Simulation summary

* orthorhombic calcium metagermanate perovskite: HSE06+D3 lattice parameter a 5.239 angstrom, lattice constant b 7.383 angstrom, unit-cell parameter c 5.214 angstrom [observed: a = 5.269, b = 7.445, c = 5.261 Å (diffraction, on the paper's own axes)]
* NaVSi2O6 pyroxene: vdW-DF2 lattice parameter a 9.864 angstrom, lattice constant b 8.860 angstrom, unit-cell parameter c 5.404 angstrom, β angle 106.81 ° [observed: a = 9.634, b = 8.741, c = 5.296 Å (on the paper's own axes)]
* cotunnite-type calcium hydride [Pnma, No. 62]: BLYP lattice parameter a 5.968 angstrom, lattice constant b 3.593 angstrom, unit-cell parameter c 6.832 angstrom [observed: a = 5.925, b = 3.581, c = 6.776 Å (diffraction, on the paper's own axes)]
* KAsSe2 [Cc, No. 9]: vdW-DF-cx lattice parameter a 7.744 angstrom, lattice constant b 10.442 angstrom, unit-cell parameter c 12.626 angstrom, β angle 108.21 °
* tetraindium triselenide [Pnnm, No. 58]: PBEsol lattice parameter a 12.247 angstrom, lattice constant b 15.006 angstrom, unit-cell parameter c 4.117 angstrom [observed: a = 12.308 Å (single crystal, single-crystal X-ray diffraction, on the paper's own axes)]
* calcium zinc oxysulfide [P6_3mc, No. 186]: SCAN lattice parameter a 3.741 angstrom, unit-cell parameter c 11.293 angstrom [observed: a = 3.757 Å (hexagonal)]
* caesium sulfate [Pnma, No. 62]: LDA lattice parameter a 7.994 angstrom, lattice constant b 6.075 angstrom, unit-cell parameter c 10.634 angstrom [observed: a = 8.239, b = 6.256, c = 10.937 Å (diffraction, on the paper's own axes)]
* reedmergnerite (NaSi3BO8): LDA lattice parameter a 6.766 angstrom, lattice constant b 7.112 angstrom, unit-cell parameter c 7.379 angstrom, unit cell angle ∠(b, c) 115.58 °, β angle 100.50 °, lattice angle γ 107.28 ° [observed: a = 7.839, b = 12.373, c = 6.807 Å (triclinic feldspar, B ordered in T1o, single crystal, 300 K, C-1 setting, single-crystal X-ray diffraction, on the paper's own axes)]
* Cu2O(SO4) [C2/m]: r2SCAN+D4 lattice parameter a 9.300 angstrom, lattice constant b 6.273 angstrom, unit-cell parameter c 7.584 angstrom, β angle 122.02 ° [observed: a = 9.37, b = 6.319, c = 7.639 Å (on the paper's own axes)]
* Ba2YGaTe5 [Cmc2_1, No. 36]: SCAN lattice parameter a 4.485 angstrom, lattice constant b 20.439 angstrom, unit-cell parameter c 14.218 angstrom [observed: a = 4.441, b = 20.035, c = 14.053 Å (153 K, diffraction, on the paper's own axes)]
* cadmium orthosilicate [Fddd, No. 70]: r²SCAN lattice parameter a 6.012 angstrom, lattice constant b 9.818 angstrom, unit-cell parameter c 11.867 angstrom [observed: a = 6.011 Å (single crystal, single-crystal X-ray diffraction, on the paper's own axes)]
* La2S3 [Pnma]: BLYP lattice parameter a 7.816 angstrom, lattice constant b 4.220 angstrom, unit-cell parameter c 16.209 angstrom [observed: a = 7.66, b = 4.22, c = 15.95 Å (diffraction, on the paper's own axes)]
* cubic Laves phase ytterbium dialuminide: BEEF-vdW lattice parameter a 7.883 angstrom [observed: a = 7.877 Å (Cu2Mg type)]
* scheelite yttrium lithium fluoride: r2SCAN0 lattice parameter a 5.135 angstrom, unit-cell parameter c 10.682 angstrom [observed: a = 5.18, c = 10.74 Å (tetragonal, single crystal)]
* FeB-type YPt: PBEsol lattice parameter a 6.955 angstrom, unit-cell parameter c 5.502 angstrom
* BaAl4Se7 [Pc, No. 7]: PBE+D3 lattice parameter a 7.627 angstrom, lattice constant b 6.493 angstrom, unit-cell parameter c 14.628 angstrom, β angle 121.23 °